Simulation summary

When LuRhIn (Pnma) is measured, the volume is 20.16 Å³/atom (diffraction). At the DFT-r2SCAN level, LuRhIn in No. 62 shows an atomic volume of 20 Å3/atom. According to DFT-r2SCAN, NaLa2H2S2 in R-3m has an atomic volume of 21 Å3/atom. At the DFT-r2SCAN level, WAlB in Cmcm shows an atomic volume of 12 Å3/atom. Experiment gives NaAlH4 (I41/a) a volume of 11.92 Å³/atom (diffraction). At the DFT-r2SCAN level, alpha-NaAlH4 shows an atomic volume of 11 Å3/atom. According to DFT-PBEsol, YBiO2Br2 in No. 11 has an atomic volume of 21 Å3/atom. At the DFT-r2SCAN level, Cs2LiCoH6 in P-3m1 shows an atomic volume of 15 Å3/atom. At the DFT-PBE level, BaAuSi in No. 194 shows an atomic volume of 27 Å3/atom. At the DFT-r2SCAN level, Sc3SnN in No. 221 shows an atomic volume of 18 Å3/atom. In experiments on NaCuTe (P4/nmm), the volume is 22.73 Å³/atom (diffraction). According to r2SCAN+rVV10, NaCuTe in P63/mmc has an atomic volume of 23 Å3/atom. When K3SbSe4 (R3c) is measured, the volume is 31.74 Å³/atom (diffraction). According to r2SCAN+rVV10, K3SbSe4 in R3c has an atomic volume of 31 Å3/atom. As measured, Te2I (Pnma) has a volume of 35.98 Å³/atom (diffraction). At the r2SCAN+rVV10 level, Te2I in No. 11 shows an atomic volume of 37 Å3/atom. According to DFT-r2SCAN, Ag3NbS4 in No. 121 has an atomic volume of 23 Å3/atom. At the DFT-r2SCAN level, LuMn2Si2 in No. 139 shows an atomic volume of 15 Å3/atom. According to DFT-r2SCAN, Ru2GaGe in No. 123 has an atomic volume of 14 Å3/atom. When HgSO4 (Pmn21) is measured, the volume is 12.59 Å³/atom (diffraction). According to HSE06+D3, HgSO4 in No. 31 has an atomic volume of 13 Å3/atom. According to r2SCAN+rVV10, Th2H(NH2)N2 in No. 8 has an atomic volume of 12 Å3/atom. As measured, SrGe2 (P-3m1) has a volume of 25.11 Å³/atom (diffraction). According to DFT-PBE, SrGe2 in P-3m1 has an atomic volume of 26 Å3/atom. According to DFT-r2SCAN, Ni3Sb2Se2 in No. 12 has an atomic volume of 18 Å3/atom. In experiments on MgAu (Pm-3m), the volume is 17.48 Å³/atom (diffraction). At the DFT-r2SCAN level, CsCl-type MgAu shows an atomic volume of 18 Å3/atom. When Li2SO4 (P21/c) is measured, the volume is 11.70 Å³/atom (diffraction). At the DFT-r2SCAN level, Li2SO4 in Fddd shows an atomic volume of 10 Å3/atom. At the DFT-r2SCAN level, Ir3Ga in No. 221 shows an atomic volume of 14 Å3/atom. According to DFT-r2SCAN, PtAgH in No. 186 has an atomic volume of 12 Å3/atom. According to r2SCAN+rVV10, CuZnBr3 in No. 21 has an atomic volume of 26 Å3/atom. According to DFT-r2SCAN, Cs2AuRhCl6 in No. 164 has an atomic volume of 30 Å3/atom. In the lab, Ca2SiO4 (P21/c) shows a volume of 12.38 Å³/atom (diffraction). At the DFT-r2SCAN level, Ca2SiO4 in No. 70 shows an atomic volume of 13 Å3/atom. Experimentally, GaO(OH) (Pnma) has a volume of 8.22 Å³/atom (293 K, diffraction). According to DFT-r2SCAN, α-GaO(OH) in Pnma has an atomic volume of 8 Å3/atom. According to DFT-r2SCAN, LiLaSb in No. 139 has an atomic volume of 28 Å3/atom. Experimentally, NaAu(IO3)4 (P1) has a volume of 15.52 Å³/atom (293 K, diffraction). At the DFT-r2SCAN level, NaAu(IO3)4 in No. 5 shows an atomic volume of 16 Å3/atom. According to DFT-PBE, Cs4LiSiO4 in No. 2 has an atomic volume of 41 Å3/atom. At the r2SCAN+D4 level, alpha-ZrNI in No. 59 shows an atomic volume of 25 Å3/atom. At the DFT-r2SCAN level, Rb2O2 in No. 71 shows an atomic volume of 22 Å3/atom. Measurements on Sr2Nb2O7 (Cmc21) find a volume of 13.58 Å³/atom (diffraction). At the DFT-r2SCAN level, Sr2Nb2O7 in Cmc21 shows an atomic volume of 14 Å3/atom.